Formula & Symmetry & System & measured & Functional & Remark & IP [eV] \\
\hline
tetragonal SnPb2O4 (110) surface & P4_2/mbc, #135 & - & - & r2SCAN & - & 4.96 \\
monoclinic MoAlO3 (001) surface & P2_1/m, #11 & - & - & r²SCAN+U+rVV10 & - & 5.65 \\
Ca2ZnIrO6 & P21/c & (011) surface & - & r2SCAN & - & 4.76 \\
β-CdP2 (001) surface & - & - & - & r2SCAN & - & 4.83 \\
orthorhombic FeLi3N2 (121) surface & Ibam, #72 & - & - & r2SCAN & - & 2.77 \\
Li3RhH4 & Cmcm & (010) surface & - & r2SCAN & - & 2.72 \\
trigonal Mg2SrCl6 (10-11) surface & P-31m, #162 & - & - & r²SCAN+rVV10 & - & 7.66 \\
tetragonal SnRhCuS4 (101) surface & P4_122, #91 & - & - & r2SCAN & - & 5.28 \\
tetragonal ordered Mg0.25Cd0.25Zn0.5Te (102) surface & I-42m, #121 & - & - & r²SCAN+rVV10 & - & 5.61 \\
monoclinic W2SmCsO8 (001) surface & C2/c, #15 & - & - & r2SCAN & 4f levels left out & 6.81 \\
Ca3MoO6 & P21/c & (112) surface & - & r²SCAN+rVV10 & - & 5.70 \\
KBaAsO4 & Pnma & (210) surface & - & r2SCAN & - & 6.14 \\
Zn2P2S6 & R-3 & (0001) surface & - & r²SCAN+rVV10 & - & 6.35 \\
orthorhombic MgSrO2 (101) surface & Pnma, #62 & - & - & r2SCAN & - & 4.04 \\
rhombohedral ZnK4As2 (0001) surface & R-3m, #166 & - & - & r²SCAN+rVV10 & - & 2.59 \\
orthorhombic ZnBa2P2 (010) surface & Ibam, #72 & - & - & r²SCAN+rVV10 & - & 2.61 \\
orthorhombic CsC2N3 (010) surface & Pbcm, #57 & - & - & r2SCAN & - & 6.18 \\
orthorhombic ZrGeTe4 (010) surface & Cmc2_1, #36 & - & - & r²SCAN+D4 & - & 4.88 \\
rhombohedral In4Ra3O9 (01-12) surface & R-3m, #166 & - & - & r2SCAN & - & 4.04 \\
rhombohedral CdBi2S4 (0001) surface & R-3m, #166 & - & - & r²SCAN+rVV10 & - & 6.47 \\
monoclinic W3I7 (100) surface & P2_1/c, #14 & - & - & r2SCAN & - & 6.32 \\
cubic TiSrO3 (110) surface & Pm-3m, #221 & - & TiSrO3 (cubic perovskite, Pm-3m): ionisation energy 7.5 eV ((001) face, photoelectron spectroscopy) & r²SCAN+rVV10 & - & 6.36 \\
cinnabar (HgS) & P3221 & (10-10) surface & HgS (phase not stated): ionisation energy 5.9 eV (photoelectric threshold) & r²SCAN+rVV10 & - & 6.02 \\
monoclinic YLi5S4 (001) surface & P2/m, #10 & - & - & r2SCAN & - & 4.63 \\